We ran r2SCAN on Al$_{2}$GaN$_{2}$As (P3m1, no. 156) (remark: doubtful: it includes the strain energy of another functional's geometry) and found that its formation energy is -0.70 eV per atom.
We ran PBE on ordered MgSe$_{0.25}$Te$_{0.75}$ (P3m1, no. 156) (+1.5% isotropic strain within the (0001) plane) and found that its elastic strain energy is 2.740 meV atom⁻¹ and its average of the two in-plane principal stresses (tension taken as positive) is 0.887 GPa.
When MgCu$_{2}$ (I4/mmm, no. 139) is calculated with PBEsol, the calculated band gap is 0.00 eV. As measured, MgCu2 (Fd-3m) has a band gap of 0 eV (a metal, no gap).
We ran r²SCAN+rVV10 on Na2BiNbO6 (R3) (on the lattice of Na2TaNbO6) (remark: doubtful) and found that its directionally averaged hole effective mass (harmonic mean) is 8.355 m0.
When Ba$_{2}$AlTaO$_{6}$ (P4/mmm, no. 123) is calculated with PBEsol (remark: doubtful), the calculated band gap is 0.89 eV.
We ran PBE on PtNi$_{2}$Cu$_{4}$ (R3m, no. 160) (+1% strain applied along the [0001] axis) and found that its strain averaged over the two transverse directions is -0.228 %.
We ran PET-OMat-S (machine-learned potential) on WMo2N3 (P63/mmc) (-0.8% biaxial strain in the (0001) plane) and found that its elastic strain energy is 2.678 meV atom⁻¹ and its average of the two in-plane principal stresses (tension taken as positive) is -5.413 GPa.
We ran PET-OMat-S (machine-learned potential) on WMoN2 (P-3m1) and found that its modulus of rigidity (Hill average) is 204.7 GPa, its aggregate Young's modulus Y (VRH) is 517.6 GPa, its highest zone-center phonon frequency of the computed cell is 627.4 cm-1 and its relative energy vs. the P3m1 ordering with 12% heteroatomic pairs is 1.133 meV atom⁻¹.